1. SrMg3Zn12Te16 (I-4m2): HSEsol magnetic moment 0.00 μB/atom
2. Ga4SiC4 (P63mc), (0001) surface: DFT-r2SCAN specific surface energy 0.47 J/m^2
3. Y2Ti3O9 (Pmc21): DFT-HSE06 calculated Eg 4.54 eV
4. Hf7Ir(P2O7)8 (P1): DFT-r2SCAN E_f -2.75 eV per atom
5. CaNi2Ge3 (I4/mmm): DFT-r2SCAN shear modulus 51 GPa, Young modulus 130 GPa
6. ZnSnAsP (I212121), (001) surface: DFT-r2SCAN (remark: may be polar) specific surface energy 0.96 J/m^2
7. CaReB4 (Cmmm): DFT-r2SCAN bulk modulus K 209 GPa
8. InAl4Sb5 (Imm2): DD-r2SCANH with spin-orbit coupling calculated Eg 1.51 eV
9. RbCd4As3 (R-3m): DFT-r2SCAN magnetic moment 0.00 μB/atom
10. NaCl-type DyS (100): RPBE energy of nitrogen adsorption with the revised Perdew–Burke–Ernzerhof (RPBE) functional 1.21 eV
11. TiAuAl (P6_3/mmc): DFT-r2SCAN volume per atom 16.4 Å3/atom
12. ScHI2 (P63/mmc), (0001) surface: HSE06, as a correction to r2SCAN+rVV10 ionisation energy calculated with HSE06 5.76 eV, electron affinity (EA) from the HSE06 hybrid functional 2.97 eV
13. La6Ga11TaO28 (C2), (11-2) surface, atoms: as cut: r2SCAN+rVV10 ionization potential (semilocal DFT) 5.84 eV, electron affinity (semilocal DFT) 1.59 eV
14. MoPt2-type VNi2, C in an interstitial position (C_i): DFT-r2SCAN Eb of one added C atom -0.33 eV, volume change on inserting one C atom 7.3 Å3, Δμ_tot of the cell upon incorporation of a single C atom 0.00 Bohr magnetons
15. In3AsSe6 (P-1), Pd dopant on an As site (Pd_As): the study of a defect (r2SCAN+rVV10, against HSE06's band edges) E_f(defect) at EF = (EV + EC)/2 for the most favorable chemical potentials 0.84 eV
16. Ba4PdO6 (R-3c): DFT-r2SCAN calculated Eg 1.66 eV
17. FeSn(BO3)2 (R-3): r2SCAN+U E_f -2.26 eV per atom
18. Y17BiIr6O36 (P1), (210) surface: DFT-r2SCAN (remark: may be polar) specific surface energy 1.49 J/m^2
19. AsSe2 (C2/m): r2SCAN+rVV10 shear modulus 13 GPa, Young modulus 34 GPa
20. Sr4IrZn3 (Pmm2): DFT-PBEsol shear modulus 15 GPa, Young modulus 40 GPa
21. Ag2HgSiSe3S (Cm), neutral missing Ag atom (v_Ag), Ag-rich: DFT-r2SCAN E_f 0.44 eV
22. β-MgMoO4: DFT-r2SCAN shear modulus 34 GPa, Young modulus 92 GPa
23. Y4IrSe3 (Cmmm): r2SCAN+rVV10 shear modulus 42 GPa, Young modulus 105 GPa
24. α-Co (P6_3/mmc), no spin: r2SCAN+rVV10 volume per atom 9.9 Å3/atom; vs lab value: Co (P63/mmc): volume = 11.07 Å³/atom (diffraction)